CdO$_3$Sn (No. 155) by HSE06@PBE → computed E$_{gap}$ 2.04 eV; vs experimental value: CdO3Sn (Pnma): optical gap = 3.0 eV (at an unstated temperature)
AuO$_2$Sc (No. 194), on the lattice of AuInO2 by PBEsol → computed E$_{gap}$ 1.78 eV
tetrataenite (FeNi), -3% biaxial strain in the (001) plane by PBEsol → computed E$_{gap}$ 0.00 eV
TlI (Fm-3m), +1% biaxial strain in the (001) plane, other dimensions held by GW (G0W0@PBE) → computed E$_{gap}$ 3.41 eV; vs experimental value: unstrained TlI (Cmcm): band gap = 2.8 eV
Cd$_6$HgPbSe$_8$ (No. 6), +0.5% biaxial strain in the (001) plane by HSE06@PBE → computed E$_{gap}$ 0.83 eV
AlGaInN$_3$ (No. 156) by HSE06 → computed E$_{gap}$ 1.97 eV
Al$_2$LaO$_6$Y (No. 44), +1.5% biaxial strain in the (001) plane by PBEsol → computed E$_{gap}$ 4.14 eV
NbSi$_6$Ta$_2$ (No. 21) by revTPSS → computed E$_{gap}$ 0.00 eV
ordered Ti$_{0.5}$Zr$_{0.5}$WSi$_2$ (No. 25) by LDA → computed E$_{gap}$ 0.00 eV
rhombohedral Sb (No. 166), -1.5% biaxial strain in the (0001) plane by PBEsol → computed E$_{gap}$ 0.00 eV; vs experimental value: unstrained Sb (amorphous): band gap = 0.1 eV
ordered Mg$_{0.5}$Zn$_{0.5}$O (No. 166), -2.25% uniaxial strain along [0001] by PBE+U+D3(BJ)-ATM → computed E$_{gap}$ 2.90 eV; vs experimental value: Mg0.5Zn0.5O (alloy, P63mc): band gap = 4.5 eV (film)
orthorhombic tridymite (O$_2$Si) (No. 20), +1% uniaxial strain along [100], other dimensions held by PBE → computed E$_{gap}$ 5.53 eV; vs experimental value: unstrained O2Si (quartz, P3121): band gap = 9.0 eV (approximate)
GeHfO$_6$Zn$_2$ (No. 146), -0.8% biaxial strain in the (0001) plane by HSE06 → computed E$_{gap}$ 4.70 eV
ordered W$_{0.5}$Mo$_{0.5}$Te$_{0.5}$Se$_{1.5}$ (No. 1), +2% uniaxial strain along [001] by r2SCAN+rVV10 → computed E$_{gap}$ 0.86 eV
HfO$_3$Sn (No. 148) by PBE0@PBE → computed E$_{gap}$ 3.81 eV
rhombohedral KNbO$_3$ (No. 160), -2% uniaxial strain along [0001] by GW (G0W0@PBE) → computed E$_{gap}$ 3.68 eV
Sn4S5Se3, sheet, +1.2% biaxial strain in its plane by WC → computed E$_{gap}$ 0.96 eV
ordered Ge$_{0.25}$Si$_{0.75}$O$_2$ (No. 150) by GLLB-SC → computed E$_{gap}$ 7.89 eV
F$_2$OSn$_2$ (No. 12), +1% biaxial strain in the (001) plane, other dimensions held by r2SCAN+rVV10 (remark: doubtful: the k-points may have missed a band edge, or a crossing of bands) → computed E$_{gap}$ 2.81 eV
ordered Ge$_{0.5}$Si$_{0.5}$C (No. 187) by HSE03 → computed E$_{gap}$ 0.65 eV
CoFeMnNi (No. 47) by vdW-DF-cx (remark: not the ground state) → computed E$_{gap}$ 0.00 eV
ordered InTe$_{0.5}$Se$_{0.25}$S$_{0.25}$, sheet by HSE06@PBE → computed E$_{gap}$ 1.59 eV
CrS$_4$V (No. 10), +2% biaxial strain in the (001) plane by PBE → computed E$_{gap}$ 0.00 eV
B1 CTi, +0.75% biaxial strain in the (001) plane by PW91 → computed E$_{gap}$ 0.00 eV
Al$_2$O$_6$SrZr (No. 123) by r2SCAN → computed E$_{gap}$ 2.13 eV
CuH$_4$O$_4$V (No. 2) by r2SCAN+rVV10 → computed E$_{gap}$ 0.73 eV
CNb$_2$S MAX phase by LDA → computed E$_{gap}$ 0.00 eV; vs experimental value: band gap = 0 eV (a metal, no gap)
Hf2TaSe6 (P-3m1), +2.25% shear strain between [11-20] and [1-100] by optB88-vdW → computed E$_{gap}$ 0.00 eV
AlNTi$_3$ (No. 221), +3% uniaxial strain along [110] by HSE06 → computed E$_{gap}$ 0.00 eV
AuLiSb (No. 131) by r2SCAN → computed E$_{gap}$ 0.00 eV
Br$_6$MgZn$_2$ (No. 164) by HSE06@PBE → computed E$_{gap}$ 3.61 eV
ordered Ga$_{0.5}$Al$_{0.5}$As$_{0.5}$Sb$_{0.5}$ (No. 160) by HSE06@PBE → computed E$_{gap}$ 0.86 eV